C6H10ClN3 (C2/c): theory against experiment

Volume: calculated: r2SCAN+rVV10 9.53 Å³/atom | expt.: 10.27 Å³/atom (273 K, diffraction)